Task: estimate the PET-OMat-S (machine-learned potential) result for NiFe2Mn in Pmmm.
Answer: atomic volume 11.3 Å^3/atom

Task: estimate the HSE06 result for LaSb2FeO6 in R3.
Answer: magnetic moment per atom 0.50 Bohr magnetons per atom

Q: What does PBEsol give for NaLi2F3 in Immm (at 1.5 GPa)?
A: The longest Na bond length in the first coordination shell is 2.214 angstrom and the volume strain εV is -2.348 %.

Task: estimate the r2SCAN result for K2PbBrF6 in Fm-3m.
Answer: formation energy per atom -2.07 eV/atom

Task: estimate the PBE result for MoTiN2 in P-6 (+1% uniaxial strain parallel to [11-20]).
Answer: atomic volume 10.6 Å^3/atom

Q: What does PBE give for Ta3Se2 in Aem2?
A: The atomic volume is 24.2 Å^3/atom.

Task: estimate the revPBE+D3(BJ) result for GeSi3C3Sn in P3m1 (-1% uniaxial strain parallel to [1-100]).
Answer: calculated energy gap 0.00 eV

Q: What does PW91 give for HfB2 in P6/mmm (at the lattice parameters of NbB2)?
A: The DOS within ~0.2 eV of EF is 0.100 states/eV per atom.

Task: estimate the r2SCAN result for Nb7TaC4N4 in C2 (biaxially strained by +2.4% in the (001) plane).
Answer: longest Ta bond length in the first coordination shell 2.267 angstrom and perpendicular strain ε⊥ along the (001) normal -1.794 %

Q: What does PBE+D3 give for BaS2 in I4/mmm?
A: The atomic volume is 28.9 Å^3/atom.
When BaS2 (C2/c) is measured, the volume is 29.04 Å³/atom (diffraction).

Q: What does WC give for Pd2CoRuSi8 in P4mm (biaxially strained by -1.5% in the (001) plane)?
A: The DOS within ~0.4 eV of EF is 0.301 states/eV per atom.

Task: estimate the LDA result for MgTe in F-43m (remark: without LO-TO splitting).
Answer: highest Γ-point phonon frequency 245 cm-1
Experimentally, MgTe (phase not stated) has a zone-centre TO phonon of 235 cm⁻¹ (300 K, Raman spectroscopy).

Task: estimate the PBE result for V3Sb2 in R-3m.
Answer: atomic volume 18.0 Å^3/atom

Task: estimate the r2SCAN result for Li2BaSe2 in I4/mmm.
Answer: elastic stiffness coefficient c33 71.68 GPa, elastic stiffness coefficient c44 19.30 GPa, polycrystalline Poisson's ratio ν (Hill average) 0.249, polycrystalline P-wave velocity 4.034 km/s, vt (polycrystal) 2.331 km/s and Debye temperature (elastic) 269.5 K

Q: What does SevenNet-0 (machine-learned potential) give for AsIn3O6 in R3?
A: The incompressibility is 98 GPa.

Task: estimate the PBE result for NiRu in R-3m.
Answer: formation energy per atom 0.16 eV/atom

Task: estimate the LDA result for Ti2Si3C5 in R3m (remark: doubtful).
Answer: conduction-band effective mass 0.98 m_e

Task: estimate the HSE06 result for FeB2 in Pnma.
Answer: calculated energy gap 1.20 eV

Q: What does r2SCAN give for Al2NbCs3C3 in P-62m (remark: doubtful: the gap is so narrow that the bands may be crossed or inverted)?
A: The calculated energy gap is 0.13 eV.

Q: What does PBEsol give for Ti2PdZn in P4/mmm?
A: The atomic volume is 15.1 Å^3/atom.

Task: estimate the PET-OMat-S (machine-learned potential) result for Ru3W2 in R-3m.
Answer: atomic volume 14.8 Å^3/atom

Task: estimate the PBEsol result for Ta2O5 in Pmmn (+1% biaxial strain in the (100) plane).
Answer: elastic strain energy 3.027 meV atom⁻¹ and average of the two in-plane principal stresses (tension taken as positive) 3.638 GPa

Q: What does PBE give for SnGeSi2O8 in C2?
A: The minimum first-shell coordination distance d_min of O is 1.635 angstrom and the longest O bond length in the first coordination shell is 1.757 angstrom.

Q: What does WC give for In7Cu2Ag2Au in P2 (biaxially strained by -2% in the (001) plane)?
A: The calculated energy gap is 0.00 eV.

Q: What does PBEsol give for SnMg2GeO6 in R3?
A: The conduction-band effective mass is 0.31 m_e.

Task: estimate the PET-OMAD-S (machine-learned potential) result for Bi6SrBa in P4/mmm (-2% uniaxial strain parallel to [100]).
Answer: atomic volume 31.5 Å^3/atom

Q: What does PBEsol give for RuTiSr2O6 in P4/mmm (biaxially strained by +0.8% in the (001) plane)?
A: The DOS within ~0.2 eV of EF is 0.368 states/eV per atom, the elastic strain energy is 1.698 meV atom⁻¹ and the average of the two in-plane principal stresses (tension taken as positive) is 3.146 GPa.

Task: estimate the LDA result for hexagonal LiIO3 (+2% uniaxial strain parallel to [0001]).
Answer: elastic strain energy 0.909 meV atom⁻¹ and axial stress under uniaxial loading (tensile positive) 1.251 GPa

Q: What does rev-vdW-DF2 give for molybdomenite (PbSeO3) (+1% uniaxial strain parallel to [100])?
A: The conduction-band effective mass is 0.49 m_e.

Q: What does PBEsol give for VTi5O10 in Amm2 (biaxially strained by +1% in the (001) plane)?
A: The cell parameter a is 9.932 angstrom, the unit-cell edge length b is 3.820 angstrom, the cell length c is 9.582 angstrom, the crystallographic density Dx is 4.113 g/cc, the mean nearest-neighbour distance is 1.919 angstrom and the minimum first-shell coordination distance d_min of V is 1.928 angstrom.

Q: What does PBEsol give for a 2D sheet of SnTiS2Se2 (at the lattice parameters of TiReS2Se2)?
A: The mean nearest-neighbour distance is 2.455 angstrom, the thickness between the outermost atoms is 3.579 angstrom and the ⟨dNN⟩ (Sn site, 6-fold coordination) is 2.651 angstrom.

Q: What does PBEsol give for Ge3Sn2C3 in P3m1 (at p = 2 GPa)?
A: The DOS within ~0.2 eV of EF is 0.310 states/eV per atom.